| Compound | Space group | Theory | Remark | Result | experiment |
|---|---|---|---|---|---|
| trigonal copper zinc oxide CuZnO2 | No. 156 | revPBE | without LO-TO splitting | ω_max(Γ) 471 1/cm | - |
| Ge5Si3 | Pmm2 | HSE06@PBE | - | theoretical lowest direct bandgap 1.143 eV | - |
| CsLiBi2O6 | R32 | revTPSS | - | theoretical band gap Eg 0.00 eV | - |
| cubic aluminum nitride AlN | No. 216 | DFT-PBEsol | - | volume 10.5 Å³ per atom | AlN (P63mc): volume 10.43 Å³/atom (diffraction) |